At the DFT (r2SCAN) level, rhombohedral ThCeO4 [R-3m, #166] shows a theoretical least direct gap of 2.25 eV. According to hybrid DFT (HSE06), perovskite dysprosium orthogallate (remark: 4f levels left out) has a theoretical least direct gap of 5.80 eV. At the hybrid DFT (HSE06) level, monoclinic MoBi6O9Cl6 [C2/m, #12] shows a theoretical least direct gap of 3.26 eV and a theoretical band gap with spin-orbit coupling of 1.82 eV. At the r2SCANh level, monoclinic Ta3LuO9 [P21/m, #11] shows a theoretical least direct gap of 4.93 eV, a theoretical band gap with spin-orbit coupling of 4.74 eV, a density of 9.11 g/cm³ and an energy above competing phases of 4 meV/atom. At the hybrid DFT (HSE06) level, triclinic H6O13N4 [P-1, #2] shows a theoretical least direct gap of 5.05 eV. According to r2SCANh, AlNbN2 [P63/mmc] has a theoretical least direct gap of 1.98 eV, a theoretical band gap with spin-orbit coupling of 1.53 eV, a density of 6.55 g/cm³ and an energy above competing phases of 81 meV/atom. At the hybrid DFT (HSE06) level, Ag2GeF6 [P321] shows a theoretical least direct gap of 4.13 eV, a theoretical band gap with spin-orbit coupling of 3.98 eV, a density of 4.64 g/cm³ and an energy above competing phases of 5 meV/atom. According to hybrid DFT (HSE06), hexagonal boron monoselenide [P63/mmc, #194] has a theoretical least direct gap of 3.95 eV, a theoretical band gap with spin-orbit coupling of 3.22 eV, a density of 4.03 g/cm³ and an energy above competing phases of 35 meV/atom. At the hybrid DFT (HSE06) level, monoclinic ZnLi10GeSi4Te4Se12 [C2, #5] shows a theoretical least direct gap of 2.55 eV and a theoretical band gap with spin-orbit coupling of 2.32 eV. According to hybrid DFT (HSE06), orthorhombic Al4InZnAs5Te [Pmn21, #31] has a theoretical least direct gap of 1.99 eV. When ZnSO4 (Pnma) is measured, the density is 3.8 g/cm³ (orthorhombic, 298 K). At the HSEsol level, ZnSO4 [Pnma] shows a theoretical least direct gap of 6.39 eV, a density of 3.98 g/cm³ and an energy above competing phases of -47 meV/atom. At the hybrid DFT (HSE06) level, triclinic N2O5S2F4 [P1, #1] shows a theoretical least direct gap of 7.27 eV. Experimentally, FeSbO4 (rutile, P42/mnm) has a density of 6 g/cm³ (powder). According to hybrid DFT (HSE06), monoclinic iron(III) antimonate [P2/c, #13] has a theoretical least direct gap of 3.76 eV, a density of 6.16 g/cm³ and an energy above competing phases of 15 meV/atom. As measured, CaZn(CO3)2 (minrecordite, dolomite type, R-3) has a density of 3.45 g/cm³ (specific gravity). At the PBE0 level, CaZn(CO3)2 [P-4] shows a theoretical least direct gap of 7.09 eV and a density of 2.27 g/cm³. According to hybrid DFT (HSE06), monoclinic Li2VO4H [P21, #4] has a theoretical least direct gap of 5.50 eV. According to hybrid DFT (HSE06), KC2HO2N10·H2O [P21/c] has a theoretical least direct gap of 4.39 eV. At the hybrid DFT (HSE06) level, monoclinic BiAs3O6 [P21, #4] shows a theoretical least direct gap of 3.74 eV, a theoretical band gap with spin-orbit coupling of 3.46 eV, a density of 4.86 g/cm³ and an energy above competing phases of 40 meV/atom. In the lab, ZnSe (F-43m) shows a band gap of 2.6 eV (0 K). According to hybrid DFT (HSE06), trigonal zinc(II) selenide [P3, #143] has a theoretical least direct gap of 2.54 eV. According to hybrid DFT (HSE06), KHf2N3 [P-3m1] has a theoretical least direct gap of 3.54 eV and a theoretical band gap with spin-orbit coupling of 2.69 eV. At the hybrid DFT (HSE06) level, orthorhombic Ti2YCeLa2O10 [Pmn21, #31] shows a theoretical least direct gap of 2.52 eV. According to r2SCAN+rVV10, trigonal Cd6Te5S [P31m, #157] has a theoretical least direct gap of 1.10 eV. According to hybrid DFT (HSE06), Rb2AsP2 [Fmmm] has a theoretical least direct gap of 1.20 eV and a theoretical band gap with spin-orbit coupling of 1.16 eV. According to hybrid DFT (HSE06), rhombohedral CaSrBN2F [R3m, #160] has a theoretical least direct gap of 4.00 eV. Experimentally, GeS (Pnma) has a smallest direct gap of 1.59 eV (single crystal, 295 K, photoreflectance). According to hybrid DFT (HSE06), rhombohedral germanium monosulfide [R3m, #160] has a theoretical least direct gap of 0.62 eV.